{"compound": "Zn8S5Se3", "space_group": "P3m1", "system": "uniaxially strained by -2% along [1-100]", "method": "DFT-PBEsol", "calculated band gap [eV]": 1.32}
{"compound": "SnPb3Ge4", "space_group": "P3m1", "method": "DFT-PBE", "energy of formation [eV per atom]": 0.22}
{"compound": "PbSn", "space_group": "P2/c", "method": "DFT (LDA)", "volume [Å³ per atom]": 28.7}
{"compound": "ZrSn2SSe5", "system": "sheet", "method": "DFT-PBE", "remark": "doubtful", "electron affinity [eV]": 5.56}
{"compound": "MnP-type palladium monogermanide", "method": "DFT-PBEsol", "energy of formation [eV per atom]": -0.50}
{"compound": "Ta3VO10", "space_group": "Pm", "system": "-0.8% biaxial strain in the (001) plane", "method": "DFT-r2SCAN", "mean electron mass [electron masses]": 2.35}
{"compound": "Sr4CuCoN4", "space_group": "C2/m", "system": "-0.5% biaxial strain in the (001) plane", "method": "DFT-PBEsol", "volume [Å³ per atom]": 17.5}
{"compound": "B3 aluminum phosphide", "system": "uniaxially strained by -1.6% along [110]", "method": "DFT-PBEsol", "remark": "without LO-TO splitting", "top optical phonon [cm⁻¹]": 441, "measured": "unstrained AlP (sphalerite, F-43m): zone-centre TO phonon = 439 cm⁻¹ (298 K)"}
{"compound": "Rb2V2Sb2O7", "space_group": "P-3m1", "method": "PBE+U", "net moment [μB per atom]": 0.00}
{"compound": "MnPtGa", "space_group": "P6_3/mmc", "system": "biaxially strained by -2.4% in the (0001) plane", "method": "optB86b-vdW", "volume [Å³ per atom]": 14.1, "measured": "unstrained MnPtGa (P63/mmc): volume = 15.08 Å³/atom (diffraction)"}
{"compound": "zinc-blende BeSe", "space_group": "F-43m", "method": "revPBE", "remark": "doubtful; without LO-TO splitting", "top optical phonon [cm⁻¹]": 837, "measured": "BeSe (F-43m): highest zone-centre phonon = 501 cm⁻¹ (film, Raman scattering)"}
{"compound": "rutile germanium dioxide", "space_group": "P4_2/mnm", "system": "uniaxially strained by -0.8% along [100]", "method": "SevenNet-l3i5 (machine-learned potential)", "remark": "without LO-TO splitting", "top optical phonon [cm⁻¹]": 797, "measured": "unstrained GeO2 (rutile-type, P42/mnm): highest zone-centre phonon = 873 cm⁻¹ (300 K, micro-Raman spectroscopy)"}